Task: estimate the r2SCAN result for Cu4Mo (R-3m).
Answer: cell volume per atom 12.5 Å3/atom

Q: What does r2SCAN+D4 give for Be2CdS5Zn2 (R3m) ((11-20) in-plane biaxial strain of +1%)?
A: The cell volume per atom is 18.5 Å3/atom.

Q: What does HSE06 give for Pb2CdSnTe4 (R3m) (+1% uniaxial strain along [0001])?
A: The cell volume per atom is 32.5 Å3/atom.

Task: estimate the PBEsol result for Hg2MgSeTe3Zn (Cm).
Answer: cell volume per atom 30.8 Å3/atom

Task: estimate the optB88-vdW result for Ag4Cu (I4/mmm).
Answer: cell volume per atom 16.4 Å3/atom

Task: estimate the MACE-MPA-0 (machine-learned potential) result for Ag3RbTe2 (P-3m1) ((0001) in-plane biaxial strain of -0.8%) (remark: doubtful: it relaxed to a cell whose proportions differ from the given one's by over 8%).
Answer: cell volume per atom 38.0 Å3/atom
Experimentally, unstrained Ag3RbTe2 (C2/m) has a volume of 28.47 Å³/atom (diffraction).

Q: What does TPSSh give for SrSnO3 (Pm-3m) (at 10 GPa)?
A: The cell volume per atom is 12.8 Å3/atom.
In experiments on SrSnO3 (Pnma) at ambient pressure, the volume is 13.07 Å³/atom (diffraction).

Task: estimate the PBEsol result for BrCa2CuO2 (R-3m).
Answer: cell volume per atom 18.7 Å3/atom

Task: estimate the PET-OMAD-S+D3(BJ) (machine-learned potential) result for CsInO2 (R3m).
Answer: cell volume per atom 16.3 Å3/atom

Task: estimate the PBEsol result for GeSe2 (Pbcn).
Answer: cell volume per atom 22.7 Å3/atom

Task: estimate the PBEsol result for AlCMoTa (P-6m2).
Answer: cell volume per atom 13.6 Å3/atom

Q: What does PBEsol+D3(BJ) give for Ag2Ba2F2SeTe (P4mm) ((100) in-plane biaxial strain of +1.5%)?
A: The cell volume per atom is 22.1 Å3/atom.

Q: What does PET-MAD-S 1.6 (machine-learned potential) give for beta-Ga2O3 (+2% strain applied along the [010] axis)?
A: The cell volume per atom is 10.6 Å3/atom.
When unstrained Ga2O3 (C2/m) is measured, the volume is 10.44 Å³/atom (273 K, diffraction).

Q: What does r2SCAN+SOC give for Nb2Ru6B (Fm-3m)?
A: The cell volume per atom is 13.7 Å3/atom.

Task: estimate the PBEsol result for Cd2CoO3 (Cc) (remark: not the ground state).
Answer: cell volume per atom 14.3 Å3/atom

Task: estimate the vdW-DF3-opt2 result for CuGeAsSe (R3m).
Answer: cell volume per atom 22.0 Å3/atom

Task: estimate the HSE06 result for Mg2SeTe (P3m1) (under an applied pressure of 3 GPa).
Answer: cell volume per atom 28.0 Å3/atom

Q: What does r2SCAN give for Cu2HgSe3SnTe (Cm) ((010) in-plane biaxial strain of -1.5%)?
A: The cell volume per atom is 25.6 Å3/atom.

Q: What does LDA give for RbScTe2 (R-3m)?
A: The cell volume per atom is 31.4 Å3/atom.

Task: estimate the LDA result for Cu3Au-type Ni3Pt ((110) in-plane biaxial strain of -1%) (remark: doubtful).
Answer: cell volume per atom 11.2 Å3/atom

Task: estimate the MACE-MPA-0 (machine-learned potential) result for NbVRu2 (P4/mmm).
Answer: cell volume per atom 15.0 Å3/atom

Q: What does HSE06 give for Ag2S2SiTe2Zn (Fmm2)?
A: The cell volume per atom is 25.5 Å3/atom.

Task: estimate the r2SCAN result for Mo5V3 (P4/mmm).
Answer: cell volume per atom 14.6 Å3/atom

Q: What does BEEF-vdW give for CSeTiZr (P-6m2)?
A: The cell volume per atom is 15.1 Å3/atom.